First-principles data

crystal & space group & method & volume [Å³/atom] & experiment \\
\hline
α-Sr2CrO4 & I4/mmm & r2SCAN & 12.8 & Sr2CrO4 (Pna21): volume 14.80 Å³/atom (diffraction) \\
β-MgMoO$_{4}$ & - & r²SCAN0 & 13.1 & volume 13.23 Å³/atom (293 K, diffraction) \\
tetragonal Cu$_{2}$BeGeTe$_{4}$ & I-4, no. 82 & r2SCAN & 25.6 & - \\
Hg2Cd2TeSe3 & C2 & r²SCAN+rVV10 & 30.1 & - \\
tetragonal AgBSe$_{2}$ & I-42d, no. 122 & r²SCANh & 19.0 & - \\
chalcopyrite CuInTe$_{2}$ & - & HSE06 & 30.6 & volume 29.33 Å³/atom (diffraction) \\
MgNbFe4 & F-43m & r2SCAN & 13.5 & - \\
cubic Ba$_{2}$SnIrO$_{6}$ & Fm-3m, no. 225 & r2SCAN & 13.6 & - \\
monoclinic Na$_{2}$CdGe$_{2}$S$_{6}$ & Cc, no. 9 & r²SCAN+rVV10 & 23.7 & volume 23.99 Å³/atom (296 K, diffraction) \\
rhombohedral Sc$_{2}$GeTe & R-3m, no. 166 & r2SCAN & 23.4 & - \\
monoclinic TlCa$_{2}$IrO$_{6}$ & C2/m, no. 12 & r2SCAN & 12.6 & - \\
Cs2SiSe3 & C2/m & r²SCAN+rVV10 & 36.2 & - \\